According to DFT-r2SCAN, monoclinic sodium hydroxide (P2₁/m, monoclinic) ((001) biaxial strain, ε = -2%) (remark: without LO-TO splitting) has a maximum zone-center phonon frequency (no LO-TO splitting) of 3810 cm^-1.

At the DFT-PBE level, zinc-blende indium(III) phosphide ((110) biaxial strain, ε = -1.2%) shows an E(ε) − E(0) of 3.301 meV/atom and an average in-plane normal stress (+ tensile, − compressive) of -1.494 GPa.

According to DFT-r2SCAN, SrHfRu4Si4 (C2/m) (-1.6% biaxial strain in the (010) plane) has a mean density of states in a window of roughly ±0.2 eV centred on EF of 0.433 states/eV per atom.

At the AM05 level, Ge₂Si (C2/m, monoclinic) ((001) biaxial strain, ε = +1%) (remark: without LO-TO splitting) shows a maximum zone-center phonon frequency (no LO-TO splitting) of 449 cm^-1.

At the MACE-MPA-0 (machine-learned potential) level, intermetallic MnCoPdNi (Pmm2, orthorhombic) ((001) biaxial strain, ε = -2%) shows a cell volume per atom of 12.6 Å3/atom.

According to DFT-PBEsol, intermetallic Ru₃Co₃Al₂ (P6̄m2, hexagonal) has a magnetic moment of 0.53 μ_B/atom.

At the PET-OMAD-S (machine-learned potential) level, Na₄IrO₄ (sodium iridium oxide) (I4/m, tetragonal) shows a cell volume per atom of 13.2 Å3/atom.

At the DFT-PBEsol level, hexagonal Laves phase Os₂Y ((0001) biaxial strain, ε = -4.5%) shows a mean density of states in a window of roughly ±0.4 eV centred on EF of 0.696 states/eV per atom, an E(ε) − E(0) of 97.24 meV/atom and an average in-plane normal stress (+ tensile, − compressive) of -22.22 GPa.

At the DFT-r2SCAN level, Hf₃Nb₂N₅ (hafnium niobium nitride) (R3̄m, rhombohedral) (uniaxial strain ε = -1% along [11̄00]) shows a cell volume per atom of 11.1 Å3/atom.

According to DFT-PBEsol, cubic silver(I) oxide (Pn3̄m, cubic) has an elastic constant C44 of -2.13 GPa.

According to DFT-r2SCAN, CoVNb2O8 (Cmm2) has a magnetic moment of 0.00 μ_B/atom.

According to PBE+U, V2Fe7Pb4O17 (P1) has a magnetic moment of 0.20 μ_B/atom.

According to PBE0@PBE, BaHfO₆SrZr (P4/nmm, tetragonal) (shear strain of +3% between the [001] and [110] directions) has a theoretical smallest valence-to-conduction band gap at the same k-point of 5.857 eV.

According to PBE+U, TmCoO3 (Pnma) has a heat of formation of -2.69 eV atom⁻¹.

According to DFT (LDA), tantala (Ta₂O₅) (C2/m, monoclinic) (-1.5% (001) biaxial strain, out-of-plane dimension fixed) has an E(ε) − E(0) of 12.97 meV/atom and an average in-plane normal stress (+ tensile, − compressive) of -10.01 GPa.

According to DFT-r2SCAN, Ta₂VC₃ (tantalum vanadium carbide) (Immm, orthorhombic) ((001) biaxial strain, ε = +2.4%) has a theoretical energy band gap of 0.00 eV.

According to AM05, CoCuAl2 (P4/mmm) (-1.5% uniaxial strain along [100]) has a magnetic moment of 0.00 μ_B/atom.

At the RPBE level, an ultrathin sheet of magnesia (MgO) shows a VBM depth below vacuum of 4.76 eV.

According to DFT-PBEsol, O₉Te₂V₂ (Fdd2, orthorhombic) (remark: doubtful) has an orientationally averaged effective hole mass (harmonic average) of 2.725 m_0.

At the SevenNet-l3i5 (machine-learned potential) level, LaBiTi₂O₆ (lanthanum bismuth titanium oxide) (P4/mmm, tetragonal) shows a lowest q = 0 optical phonon frequency ν_opt (minus sign if imaginary) of -93.39 cm^-1.

As measured, Au (Fm-3m) has a volume of 16.96 Å³/atom (diffraction). At the optB86b-vdW level, face-centered cubic gold shows a cell volume per atom of 17.5 Å3/atom.

When TiS2 (P-3m1) at ambient pressure is measured, the density is 3.22 g/cm³ (approximate). According to DFT-PBE, cubic titanium(IV) sulfide (pressure: 2 GPa) has a unit cell dimension a of 9.693 Å, a D_calc of 3.268 g/cm³, a mean nearest-neighbour (NN) spacing of 2.421 Å, a shortest bond length from S to its first coordination sphere of 2.421 Å, a longest S–neighbour distance in the first coordination sphere of 2.421 Å and a volume change of -3.831 %.

At the optB88-vdW level, AgSbSn2O6 (R3) (remark: doubtful: it relaxed to a cell whose proportions differ from the given one's by over 8%) shows an orientationally averaged effective hole mass (harmonic average) of 3.457 m_0.

At the DFT-PBEsol level, intermetallic CaGa₂ (Imma, orthorhombic) (remark: doubtful) shows a D_calc of 4.841 g/cm³, a mean nearest-neighbour (NN) spacing of 2.749 Å, a lattice parameter c of 7.557 Å and an average Ga-site bond length (4 nearest neighbors) of 2.643 Å.